First-principles data

* ZnGa₂SiO₆ [I4/m]: r2SCAN+D3(BJ) directionally averaged hole effective mass (harmonic mean) 1.739 m0
* tetragonal CsO₂ [I4/mmm]: PET-OMAD-S (machine-learned potential) cell volume per atom 22.1 Å^3/atom [lab value: volume 24.55 Å³/atom (diffraction)]
* ordered Sn₀.₅Ge₀.₁₂₅Si₀.₃₇₅ [Pmm2], +2.4% isotropic strain within the (010) plane: r²SCAN total energy per atom referenced to zero strain 12.26 meV per atom, mean biaxial stress (tension positive) 2.871 GPa
* TiBr₃, two-dimensional structure, in the TiCl₃ lattice: HSE06 (remark: doubtful: this k-mesh is coarse for a metal) CBM depth below vacuum 4.42 eV
* ordered W₀.₂₅Mo₀.₇₅N [P6̄m2], [112̄0], [11̄00] shear strain component = +2.25%: PBE average DOS within approximately ±0.2 eV of the Fermi level 0.371 states/eV per atom, total energy per atom referenced to zero strain 3.298 meV per atom, shear component of the stress tensor 4.611 GPa
* ZnSn₃Te₄ [Pm3̄m]: SevenNet-0 (machine-learned potential) formation energy per atom -0.25 eV/atom
* beta-VSO₅: PBE+U magnetic moment per atom 0.00 μB per atom
* ferroelectric LiTaO3 [R3c]: PBEsol lowest optical phonon frequency at Γ (imaginary shown as negative) 140.6 1/cm, orientationally averaged electronic relative permittivity ε_r,∞ 5.189, direction-averaged n(0) 2.278, birefringence (n_e − n_o) 0.032 [lab value: electronic permittivity 4.527 (single crystal, along c, 300 K, polarized infrared reflectivity), refractive index 2.176 (single crystal, n0), size of the birefringence 0.006 (single crystal, at 589 nm)]